How well do first-principles methods describe Na2Er2B2TeO10 (P21/c)?

### Volume
| source | value | notes |
|---|---|---|
| r²SCAN | 11.81 Å³/atom | calculated |
| measured | 11.94 Å³/atom | 293 K, diffraction |